DFT results

HgTe (space group P3221), +2.25% biaxial strain in the (0001) plane by PBEsol => lattice constant a 4.613 angstrom, length of lattice vector c 9.955 angstrom, crystal density 8.912 g cm⁻³, mean distance to the closest neighbouring atom 2.733 angstrom, minimum distance from Te to its nearest neighbors 2.733 angstrom, longest center-to-vertex distance in the Te coordination polyhedron 2.733 angstrom [experiment: unstrained HgTe (cubic, F-43m): density = 8120 kg/m³, or 8.12 g/cm³]
sodium ferrite (NaFeO2) (space group C2/m), (100)-plane biaxial strain: +0.5% by PBE => lattice constant a 5.361 angstrom, b-axis lattice constant 3.028 angstrom, length of lattice vector c 5.692 angstrom, crystal density 4.210 g cm⁻³, mean distance to the closest neighbouring atom 2.134 angstrom, minimum distance from Na to its nearest neighbors 2.390 angstrom [experiment: unstrained NaFeO2 (phase not stated): density = 4.05 g/cm³]
Zr6GaSn intermetallic (space group P-6m2) by PBE => lattice constant a 6.225 angstrom, length of lattice vector c 5.131 angstrom, crystal density 7.096 g cm⁻³, mean distance to the closest neighbouring atom 3.075 angstrom, minimum distance from Ga to its nearest neighbors 3.111 angstrom, longest center-to-vertex distance in the Ga coordination polyhedron 3.112 angstrom
Cu3Al5 (space group Pmm2), -0.75% uniaxial strain along [001] by PBE => lattice constant a 3.793 angstrom, b-axis lattice constant 5.643 angstrom, length of lattice vector c 5.393 angstrom, crystal density 4.684 g cm⁻³, mean distance to the closest neighbouring atom 2.631 angstrom, minimum distance from Cu to its nearest neighbors 2.608 angstrom
In2SSe (space group Pmn21) by PBE => lattice constant a 4.086 angstrom, length of lattice vector c 10.86 angstrom, crystal density 5.160 g cm⁻³, mean distance to the closest neighbouring atom 2.587 angstrom, minimum distance from S to its nearest neighbors 2.544 angstrom, longest center-to-vertex distance in the S coordination polyhedron 2.597 angstrom
tantalum niobium carbide (Ta4Nb3C7) (space group R-3m) by PBEsol => lattice constant a 3.142 angstrom, length of lattice vector c 53.87 angstrom, crystal density 11.75 g cm⁻³, mean distance to the closest neighbouring atom 2.215 angstrom, minimum distance from C to its nearest neighbors 2.207 angstrom, longest center-to-vertex distance in the C coordination polyhedron 2.234 angstrom
Mo2SSe2Te (space group P3m1) by PBE+D3(BJ) => lattice constant a 3.296 angstrom, length of lattice vector c 12.82 angstrom, crystal density 7.014 g cm⁻³, mean distance to the closest neighbouring atom 2.522 angstrom, minimum distance from Te to its nearest neighbors 2.698 angstrom, longest center-to-vertex distance in the Te coordination polyhedron 2.698 angstrom
Cd5S2SeTe2 (space group R3m), (0001)-plane biaxial strain: +2% by PBEsol => lattice constant a 4.430 angstrom, length of lattice vector c 52.44 angstrom, crystal density 5.367 g cm⁻³, mean distance to the closest neighbouring atom 2.634 angstrom, minimum distance from Cd to its nearest neighbors 2.534 angstrom, longest center-to-vertex distance in the Cd coordination polyhedron 2.815 angstrom
Mo3Sb7 (space group Im-3m), +0.5% uniaxial strain along [111] by r2SCAN => lattice constant a 9.628 angstrom, crystal density 8.486 g cm⁻³, mean distance to the closest neighbouring atom 2.810 angstrom, minimum distance from Sb to its nearest neighbors 2.795 angstrom, longest center-to-vertex distance in the Sb coordination polyhedron 3.101 angstrom, strain averaged over the two transverse directions -0.127 % [experiment: unstrained Mo3Sb7 (cubic Ir3Ge7-type, Im-3m): a = 9.551 Å (powder X-ray diffraction)]
BaHfO6SrZr (space group Pmmm) by PBEsol => lattice constant a 4.142 angstrom, b-axis lattice constant 5.860 angstrom, length of lattice vector c 5.862 angstrom, crystal density 6.894 g cm⁻³, mean distance to the closest neighbouring atom 2.239 angstrom
GeSSeSn (space group Pm), (001)-plane biaxial strain: -1% by rev-vdW-DF2 => lattice constant a 8.748 angstrom, b-axis lattice constant 3.904 angstrom, length of lattice vector c 11.17 angstrom, crystal density 5.264 g cm⁻³, mean distance to the closest neighbouring atom 2.580 angstrom, minimum distance from Se to its nearest neighbors 2.582 angstrom
silver chromium hafnium sulfide (AgCrHfS4) (space group P2/m) by PBEsol => lattice constant a 6.006 angstrom, b-axis lattice constant 3.535 angstrom, length of lattice vector c 6.355 angstrom, crystal density 5.743 g cm⁻³, mean distance to the closest neighbouring atom 2.456 angstrom, ∠(a, c) of the conventional cell 91.14 deg
indium gallium aluminum nitride (InGa3Al2N6) (space group Cm) by PBE => lattice constant a 16.89 angstrom, b-axis lattice constant 3.236 angstrom, length of lattice vector c 5.282 angstrom, crystal density 5.314 g cm⁻³, mean distance to the closest neighbouring atom 1.940 angstrom, ∠(a, c) of the conventional cell 90.05 deg
praseodymium manganese carbide (PrMn2C2) (space group Fddd) by PBE => lattice constant a 6.165 angstrom, b-axis lattice constant 8.571 angstrom, length of lattice vector c 9.240 angstrom
vanadium cobalt nitride (VCo3N) (space group Pm-3m) by PBE => lattice constant a 3.750 angstrom, crystal density 7.611 g cm⁻³, mean distance to the closest neighbouring atom 2.030 angstrom, minimum distance from N to its nearest neighbors 1.875 angstrom, longest center-to-vertex distance in the N coordination polyhedron 1.875 angstrom
tantalum niobium nitride (Ta3Nb5N8) (space group P3m1), (0001)-plane biaxial strain: +3% by r2SCAN => lattice constant a 3.036 angstrom, length of lattice vector c 22.84 angstrom, crystal density 10.19 g cm⁻³, mean distance to the closest neighbouring atom 2.257 angstrom, minimum distance from Nb to its nearest neighbors 2.258 angstrom, longest center-to-vertex distance in the Nb coordination polyhedron 2.271 angstrom
Mn4Co4Si3Ge (space group Pm) by PBE => lattice constant a 5.759 angstrom, b-axis lattice constant 3.677 angstrom, length of lattice vector c 6.913 angstrom, ∠(a, c) of the conventional cell 90.40 deg
aphthitalite (K3NaO8S2), under 10 GPa by PBEsol => lattice constant a 5.329 angstrom, length of lattice vector c 6.912 angstrom, crystal density 3.247 g cm⁻³, mean distance to the closest neighbouring atom 1.748 angstrom, minimum distance from K to its nearest neighbors 2.440 angstrom, longest center-to-vertex distance in the K coordination polyhedron 2.652 angstrom [experiment: K3NaO8S2 (aphthitalite, P-3m1) at ambient pressure: density = 2.69 g/cm³; K3NaO8S2 (glaserite, P-3m1) at ambient pressure: a = 5.65, c = 7.29 Å]
hafnium zirconium selenide (HfZr3Se8) (space group P1) by PBEsol => lattice constant a 6.276 angstrom, b-axis lattice constant 6.549 angstrom, length of lattice vector c 6.667 angstrom, crystal density 6.636 g cm⁻³, mean distance to the closest neighbouring atom 2.650 angstrom
iron tantalum telluride (FeTaTe4) (space group P2/m) by rev-vdW-DF2 => lattice constant a 6.216 angstrom, b-axis lattice constant 3.680 angstrom, length of lattice vector c 6.740 angstrom, crystal density 8.047 g cm⁻³, mean distance to the closest neighbouring atom 2.648 angstrom, ∠(a, c) of the conventional cell 90.54 deg [experiment: FeTaTe4 (α, C2/m): density = 8.358 g/cm³ (single crystal, 295 K, single-crystal X-ray diffraction)]
SnGe3SSe3 (space group Pm) by rev-vdW-DF2 => lattice constant a 4.426 angstrom, b-axis lattice constant 3.902 angstrom, length of lattice vector c 11.01 angstrom, crystal density 5.289 g cm⁻³, mean distance to the closest neighbouring atom 2.562 angstrom, ∠(a, c) of the conventional cell 90.10 deg
MnP-type palladium monosilicide (space group Pnma), under 1.5 GPa by PBEsol => lattice constant a 5.530 angstrom, b-axis lattice constant 3.439 angstrom, length of lattice vector c 6.063 angstrom, crystal density 7.747 g cm⁻³, mean distance to the closest neighbouring atom 2.426 angstrom, minimum nearest-neighbour distance for Pd 2.426 angstrom [experiment: PdSi (Pnma) at ambient pressure: density = 7.69 g/cm³; PdSi (Pnma): a = 5.599, b = 3.381, c = 6.133 Å (diffraction, on the paper's own axes)]
europium manganese cobalt arsenide (EuMnCoAs2) (space group I-4m2), uniaxially strained by -2.4% along [110] by PBEsol => lattice constant a 3.880 angstrom, length of lattice vector c 10.77 angstrom, crystal density 8.515 g cm⁻³, mean distance to the closest neighbouring atom 2.448 angstrom, minimum distance from Eu to its nearest neighbors 3.090 angstrom, longest center-to-vertex distance in the Eu coordination polyhedron 3.319 angstrom
yttrium scandium indium nitride (YScInN3) (space group C2/m), C2/m-ordered, unlike-pair fraction 71% by r2SCAN => lattice constant a 10.43 angstrom, b-axis lattice constant 4.723 angstrom, length of lattice vector c 6.680 angstrom, crystal density 6.187 g cm⁻³, mean distance to the closest neighbouring atom 2.293 angstrom, ∠(a, c) of the conventional cell 108.6 deg
CGeSi8Sn6 (space group Cm), uniaxially strained by +1.6% along [001] by PBE => lattice constant a 14.23 angstrom, b-axis lattice constant 8.212 angstrom, length of lattice vector c 8.165 angstrom, crystal density 4.330 g cm⁻³, mean distance to the closest neighbouring atom 2.372 angstrom, minimum distance from C to its nearest neighbors 2.013 angstrom
Zn2PbSn intermetallic (space group Pm), (001)-plane biaxial strain: -2% by PBE => lattice constant a 4.073 angstrom, b-axis lattice constant 4.083 angstrom, length of lattice vector c 5.749 angstrom, crystal density 8.428 g cm⁻³, mean distance to the closest neighbouring atom 2.789 angstrom, minimum distance from Sn to its nearest neighbors 2.964 angstrom
Pb3SeTe2 (space group P-3m1), under 1 GPa by PBE => lattice constant a 4.517 angstrom, length of lattice vector c 11.06 angstrom, crystal density 8.120 g cm⁻³, mean distance to the closest neighbouring atom 3.172 angstrom
cadmium mercury telluride (Cd4HgTe5) (space group R3m) by PBEsol => lattice constant a 4.598 angstrom, length of lattice vector c 56.20 angstrom, crystal density 6.236 g cm⁻³, mean distance to the closest neighbouring atom 2.813 angstrom
MgCd3S4 (space group R3m), +1.6% uniaxial strain along [0001] by PBEsol => lattice constant a 4.075 angstrom, length of lattice vector c 40.67 angstrom, crystal density 4.171 g cm⁻³, mean distance to the closest neighbouring atom 2.500 angstrom, minimum distance from Mg to its nearest neighbors 2.456 angstrom, longest center-to-vertex distance in the Mg coordination polyhedron 2.474 angstrom
F12FeSb2 (space group I-42d) by PBE+U => lattice constant a 7.883 angstrom, length of lattice vector c 16.16 angstrom
hcp palladium by PBEsol => lattice constant a 2.718 angstrom, length of lattice vector c 4.562 angstrom, crystal density 12.11 g cm⁻³, mean distance to the closest neighbouring atom 2.718 angstrom, minimum nearest-neighbour distance for Pd 2.718 angstrom [experiment: Pd (Fm-3m): density = 12 g/cm³ (at STP)]
Al2AsGaP2 (space group P3m1), uniaxially strained by +2% along [11-20] by PBE => lattice constant a 3.949 angstrom, length of lattice vector c 9.636 angstrom, crystal density 3.283 g cm⁻³, mean distance to the closest neighbouring atom 2.402 angstrom, minimum distance from P to its nearest neighbors 2.390 angstrom, longest center-to-vertex distance in the P coordination polyhedron 2.421 angstrom